## W7Mo5 (space group C2/m), (100) surface, 13.3 Å film
HSE06 results
vacuum work function: 4.74 eV

## Ti3InN (space group Pm-3m), As substituting for Ti, 1 in 24
PBEsol results
calculated electronic gap between occupied and empty levels: 0.000 eV

## Fr2PoCl4Br2 (space group I4/mmm), (100) surface, 7.7 Å film
MS1 results
calculated lowest direct bandgap: 3.611 eV

## Mg6AuBi2 (space group P-62m), (10-10) surface, 6.6 Å film
HSE06 results
calculated band gap: 0.00 eV

## AgTeF6 (space group Fm-3m)
PET-MAD-S 1.6 (machine-learned potential) results
shear modulus (VRH average): 6.38 GPa
Young's modulus (Voigt–Reuss–Hill average): 18.19 GPa
elastic modulus C11: 71.93 GPa
elastic modulus C12: 25.89 GPa
elastic modulus C44: 1.62 GPa
Poisson's ratio (Voigt–Reuss–Hill average): 0.426

## SrMg₅In₆, (010)-oriented film, approximately 7 Å in thickness, {110}-oriented in the parent tetragonal frame, gallium in place of the outermost indium
HSE06 results
calculated band gap: 0.00 eV

## TiSiC₂ (space group #115), neutral titanium-on-silicon antisite defect (Ti_{Si}), 32-site supercell, all Δμ = 0 relative to the elemental phases
vdW-DF-cx results
remark: doubtful: it includes the strain energy of another functional's geometry
formation enthalpy: 0.28 eV

## Mn₁₀FeOs (space group #1)
r2SCAN results
mass per unit volume: 10.28 g cm⁻³
lattice parameter a: 4.712 angstrom
cell parameter along the b axis: 4.977 angstrom
length of lattice vector c: 6.371 angstrom
avg. distance from Fe to its 12 NNs: 2.474 angstrom
avg. distance from Os to its 12 NNs: 2.504 angstrom

## BiSbSTeSe (space group #8)
rev-vdW-DF2 results
atomic volume: 29.3 Å^3/atom

## Sr₃TaTi₂O₉ (space group #164), neutral missing oxygen atom (v_{O}) (next to 2 Ti), 30-site supercell, all Δμ = 0 relative to the elemental phases
r²SCAN+D3(BJ)-ATM results
formation enthalpy: 6.80 eV

## Ta₅TiIn₂ (space group #139)
HISS results
electronic DOS in a window of about ±0.4 eV centered on the Fermi energy: 0.477 states/eV per atom
formation energy referenced to the P4/mmm phases of Ti₃In and Ta₃In: 68.06 meV/atom

## TaPt₄ (space group #87), (100) surface, film 12.5 angstroms in thickness
PBEsol results
surface energy: 2.57 J/m^2

## ordered AgAlS₀.₅Se₁.₅ (space group #5), (100) surface, film 16.3 angstroms in thickness
HSE06 results
ionization potential: 6.92 eV

## Pb₄CdSTe₄ (space group #166), (112̄0) surface, film 8.8 angstroms in thickness
vdW-DF2 results
calculated lowest direct bandgap: 1.175 eV

## Ba₂NH (space group #164)
r²SCAN-L results
atomic volume: 22.8 Å^3/atom
experiment: Ba2NH (R-3m): volume 23.97 Å³/atom (293 K, diffraction)

## Ru₂IrRhCo₃ (space group #6)
PBEsol results
atomic volume: 12.4 Å^3/atom

## ScRuCoP₂ (space group #119), (100) surface, film 7.6 angstroms in thickness
MS0 results
vacuum work function: 4.40 eV

## MoCuAl₄ (space group #123), molybdenum-site tungsten (W_{Mo}), site fraction 1/4
vdW-DF3-opt1 results
substitutional energy: 0.47 eV

## Cs₂NiPo₂ (space group #71), (010) surface, film 4.2 angstroms in thickness
r2SCAN results
surface energy: 0.40 J/m^2

## Fe5Co3 (space group R-3m)
PBEsol results
electronic DOS in a window of about ±0.4 eV centered on the Fermi energy: 0.682 states/eV per atom
spin polarization near E_F: -34.26 %
largest local magnetic moment (spin contribution): 2.741 Bohr magnetons

## TaSi₃C₄ (space group #38), tantalum-site scandium (Sc_{Ta}), site fraction 1/4
PBEsol results
electronic DOS in a window of about ±0.4 eV centered on the Fermi energy: 0.202 states/eV per atom

## Ba₃Pd₂Zn₄ (space group #12), zinc-site magnesium (Mg_{Zn}) (next to 1 Pd and 2 Zn), site fraction 1/12
HSE06 results
substitutional energy: 0.34 eV

## BaScAu (space group #129), (100) surface, film 12.0 angstroms in thickness
PBEsol results
surface energy: 0.80 J/m^2

## ordered Ag₇Sn₀.₅Ge₀.₅ (space group #38), neutral missing silver atom (v_{Ag}) (site 3 of 7), 32-site supercell
r2SCAN results
electronic DOS in a window of about ±0.4 eV centered on the Fermi energy: 0.278 states/eV per atom

## Sr₂MnCu₃Ge₄ (space group #21)
PBEsol results
electronic DOS in a window of about ±0.4 eV centered on the Fermi energy: 0.417 states/eV per atom
spin polarization near E_F: 14.10 %
largest local magnetic moment (spin contribution): 3.112 Bohr magnetons

## Ca₂SnBiO₆ (space group #146), neutral missing calcium atom (v_{Ca}) (site 1 of 2), 30-site supercell, all Δμ = 0 relative to the elemental phases
PBEsol results
formation enthalpy: 7.02 eV

## Y₃CuZnAg (space group #139)
HSE06 results
calculated band gap: 0.00 eV

## Ni₂GeO₄ (space group #227), nickel-site selenium (Se_{Ni}), 12.5% Se doping
PBEsol results
total spin moment per cell: 13.99 Bohr magnetons
largest local magnetic moment (spin contribution): 1.561 Bohr magnetons

## Sc₂Pd₂Ag (space group #127), (100) surface, film 14.7 angstroms in thickness
r2SCAN results
vacuum work function: 3.43 eV

## MnAu12Ag3 (space group P4/mmm), Zn substituting for Ag (site 1 of 2), 1 in 6
PBEsol+DMFT results
maximum long-time d-shell magnetic moment in the paramagnetic phase: 3.934 Bohr magnetons
largest equal-time local magnetic moment of any d shell: 4.008 Bohr magnetons

## ScPS₄ (space group #2), isolated sheet, number of layers: 2
r²SCAN+D3(BJ) results
direction-averaged hole mass m_h (harmonic mean): 1.673 m₀

## InScN2 (space group Pmc21)
r2SCAN results
calculated lowest direct bandgap: 2.569 eV